Computed values

Formula  Space group  Theory  Remark  Result  experimental value
Rh₂AlSc  No. 123  r²SCAN+rVV10  -  density of states within about 0.4 eV of the Fermi level 0.213 states/eV per atom  -
Al₂OsRu  No. 123  LAK  -  density of states within about 0.4 eV of the Fermi level 0.685 states/eV per atom; energy of mixing from OsAl and RuAl in the Pm-3m structure 0.923 meV/atom  -
face-centered cubic Pd  -  DFT (PBE)  doubtful  density of states within about 0.4 eV of the Fermi level 1.673 states/eV per atom  -
AlB2-type LuB₂  -  DFT (PBE)  -  density of states within about 0.4 eV of the Fermi level 0.272 states/eV per atom  -
bcc Ta  -  DFT (PBEsol)  -  density of states within about 0.4 eV of the Fermi level 1.276 states/eV per atom; shear modulus (Hill average) 64.71 GPa; Young's modulus (Hill average) 175.8 GPa; elastic constant C11 278.6 GPa; elastic constant C12 170.5 GPa; elastic constant C44 73.00 GPa  shear modulus 69.2 GPa (bcc, polycrystal, 298 K), Young's modulus 185.7 GPa (bcc, polycrystal, 298 K), C11 266.04 GPa (bcc, single crystal, 298 K, adiabatic), C12 154.5 GPa (bcc, 298 K), C44 82.5 GPa (single crystal)
L12 SnPt₃  No. 221  optB88-vdW  -  density of states within about 0.4 eV of the Fermi level 0.329 states/eV per atom  -
Au₂RhSc₃  No. 164  DFT (PBEsol)  -  density of states within about 0.4 eV of the Fermi level 0.686 states/eV per atom; shear modulus (Hill average) 36.74 GPa; Young's modulus (Hill average) 100.5 GPa; highest zone-centre vibration of the computed cell 228.6 cm⁻¹; energy of mixing from ScRh and ScAu in the Pm-3m structure 37.7 meV/atom; Poisson's ratio (Hill average) 0.367  -
fcc Cu  -  DFT (PBEsol)  -  density of states within about 0.4 eV of the Fermi level 0.316 states/eV per atom; shear modulus (Hill average) 58.26 GPa; Young's modulus (Hill average) 156.3 GPa; elastic constant C11 203.2 GPa; elastic constant C12 145.0 GPa; elastic constant C44 92.50 GPa  shear modulus 48 GPa (bulk), Young's modulus 125 GPa (fcc, 298 K), C11 170.2 GPa (single crystal), C12 121.4 GPa (single crystal, 300 K), C44 75 GPa (cubic, single crystal, 298 K)